DFT results

SevenNet-0 (machine-learned potential) predicts that RuFeAl2 (P4/mmm, No. 123) has an elastic constant C44 of 97.83 GPa, a Poisson's ratio (Hill average) of 0.292, a longitudinal speed of sound in a polycrystal of 5.911 km/s, a transverse speed of sound in a polycrystal of 3.205 km/s and an elastic Debye temperature of 454.6 K.

GFN1-xTB (tight binding) predicts that WZ AlAs has an elastic constant C44 of 21.98 GPa, a Poisson's ratio (Hill average) of 0.320, a Vickers hardness (empirical estimate) of 4.139 GPa, a longitudinal speed of sound in a polycrystal of 5.151 km/s, a transverse speed of sound in a polycrystal of 2.651 km/s and an elastic Debye temperature of 316.9 K. In the lab, AlAs (F-43m) shows a Knoop hardness of 5 GPa and a longitudinal speed of sound of 5.7 km/s (approximate, derived from GaAs/AlAs superlattice line frequencies with elastic model, along growth axis, Raman folded acoustic phonons). In the lab, AlAs (cubic, F-43m) shows a Debye temperature of 417 K (300 K). In the lab, AlAs (zincblende, F-43m) shows a Poisson's ratio of 0.26.

MACE-MPA-0 (machine-learned potential) predicts that In2GaP2As (I-4m2, No. 119) has an elastic constant C44 of 38.59 GPa, a Poisson's ratio (Hill average) of 0.307, a Vickers hardness (empirical estimate) of 4.266 GPa, a longitudinal speed of sound in a polycrystal of 4.639 km/s, a transverse speed of sound in a polycrystal of 2.446 km/s and an elastic Debye temperature of 276.4 K.

SevenNet-l3i5 (machine-learned potential) gives Co2Ag2AlP (P3m1) an elastic constant C44 of 27.27 GPa.